We ran PET-OMAD-S (machine-learned potential) on rhombohedral GeTe and found that its K0 is 40 GPa. In experiments on GeTe (R3m), the bulk modulus is 36.7 GPa (resonant ultrasound spectroscopy at room temperature). When monoclinic Hf2Ta3CN4 (Cm, #8) is calculated with GGA-PBEsol, the density of electronic states g(E) within roughly 0.4 eV on either side of the Fermi level is 0.329 states/eV per atom. When an ultrathin sheet of Sn2SiGeSe4S4 is calculated with GGA-PBE, the mixing energy relative to isostructural Sn2SiGeSe8 and Sn2SiGeS8 sheets is -1.903 meV atom⁻¹. When a neutral tungsten-on-selenium antisite (next to 3 Mo) in hexagonal WMoSe4 (P-6m2, #187) (24-atom cell) is calculated with HSEsol, the calculated largest energy gap near the Fermi level is 0.450 eV, the calculated energy gap between occupied and unoccupied states is 0.194 eV, the total magnetic moment per cell is 2 Bohr magnetons and the largest local magnetic moment (spin contribution) is 1.071 Bohr magnetons. In the lab, Mo0.5W0.5Se2 (monolayer, P63/mmc) shows an optical gap of 1.65 eV (monolayer, 12 K, photoluminescence).